## Cd3PSb [#25], (001)-plane biaxial strain: +1%
r2SCAN meta-GGA results
calculated bandgap: 0.00 eV

## rutile GeO2 [P42/mnm], +2.25% shear strain between [100] and [001]
WC results
calculated bandgap: 1.55 eV
experiment: unstrained GeO2 (rutile, P42/mnm): band gap = 4.68 eV (10 K, optical absorption)

## ScGaO3 [Cm], -1.6% biaxial strain in the (010) plane
r2SCAN meta-GGA results
calculated bandgap: 3.58 eV

## Sc2AlBiO6 [#146], +2% biaxial strain parallel to (0001), zero out-of-plane strain
DFT (PBEsol) results
calculated bandgap: 2.67 eV

## GeSi5 [#12]
GFN1-xTB (tight binding) results
calculated bandgap: 0.22 eV

## ordered W0.75Mo0.25S2 [#187]
PBE0@PBE results
calculated bandgap: 2.15 eV
experiment: W0.75Mo0.25S2 (alloy, P63/mmc): band gap = 2.27 eV (1 layer, 300 K, scanning tunnelling spectroscopy)

## Ti3C2Si [#194]
r2SCAN meta-GGA results
calculated bandgap: 0.00 eV
experiment: band gap = 0 eV (a metal, no gap)

## zeta′-Au5Sn, (0001)-plane biaxial strain: +0.75%
LAK results
calculated bandgap: 0.00 eV
experiment: unstrained Au5Sn (R32): band gap = 0 eV (a metal, no gap)

## β-gallium monoselenide [#194], initialized in the P63/mmc phase
HSE06 hybrid DFT results
calculated bandgap: 1.65 eV
experiment: band gap = 2.04 eV (hexagonal)

## bismoclite (bismuth(III) oxychloride), at p = 2 GPa
HSE06@PBE results
calculated bandgap: 3.67 eV
experiment: BiOCl (P4/nmm) at ambient pressure: band gap = 3.44 eV

## B2AlP2As [#156], -1.2% uniaxial deformation along [0001]
DFT (PBEsol) results
calculated bandgap: 0.43 eV

## Na4SrCS [#187]
r2SCAN meta-GGA results
calculated bandgap: 0.00 eV

## RbKTiCl6 [#216], +1% axial strain along [001] at fixed cross-section
DFT (PBEsol) results
calculated bandgap: 2.06 eV

## hafnium(IV) oxide [#137], (001)-plane biaxial strain: -0.75%
WC results
calculated bandgap: 4.58 eV
experiment: unstrained HfO2 (monoclinic, P21/c): band gap = 5.7 eV

## Pb3ZrTi2O9 [Cmm2]
DFT (PBE) results
calculated bandgap: 2.16 eV

## Cs3TaO8 [#121], (110)-plane biaxial strain: -1.5%
HSE06@PBE results
calculated bandgap: 5.46 eV

## SnSe2, sheet, -1.2% biaxial strain in its plane
DFT (PBEsol) results
calculated bandgap: 0.68 eV

## Ga3AsP2O12 [#5], (100)-plane biaxial strain: +0.8%
HSE06@PBE results
calculated bandgap: 5.91 eV

## strontium zirconium trioxide [#160]
HSE06 hybrid DFT results
calculated bandgap: 4.95 eV

## Ga6Se7 [#11]
AM05 results
calculated bandgap: 0.00 eV

## Ba2TiRuO6 [#38]
HSE06 hybrid DFT results
calculated bandgap: 0.00 eV

## InGa2Al3P6 [Pm], +1.5% biaxial strain in the (010) plane, other dimensions held
DFT (PBEsol) results
calculated bandgap: 1.38 eV

## Ba2OS [#166]
DFT-LDA results
calculated bandgap: 1.72 eV

## HfTiTe4 [P-3m1], -1.5% uniaxial strain along [11-20]
r2SCAN+SOC results
calculated bandgap: 0.00 eV

## Sc2Se2Te, sheet
HSEsol results
calculated bandgap: 1.73 eV

## Ti5CN4 [C2/m]
LAK results
calculated bandgap: 0.00 eV

## PtS2, sheet, on the lattice of PtSe2
HSE06 hybrid DFT results
calculated bandgap: 2.16 eV

## lanthanum monogermanide [#63]
DFT (PBEsol) results
calculated bandgap: 0.00 eV
experiment: LaGe (Pnma): band gap = 0 eV (metallic, no gap)

## ordered W0.5Mo0.5S2, nanosheet, uniaxial strain of +6% in the sheet plane, transverse to the shortest primitive vector, no Poisson relaxation
DFT (PBE) results
calculated bandgap: 1.24 eV

## MoAg [#65], sheared by +2.25% between the [010] and [100] axes
DFT (PBEsol) results
calculated bandgap: 0.00 eV

## corundum-type Mg4Ta2O9 [#165]
HSE06 hybrid DFT results
calculated bandgap: 5.90 eV

## ZnCd3O4 [P-43m], +0.5% biaxial strain in the (111) plane
DFT-LDA results
calculated bandgap: 0.00 eV
experiment: unstrained ZnCd3O4 (alloy, Fm-3m): optical gap = 2.8 eV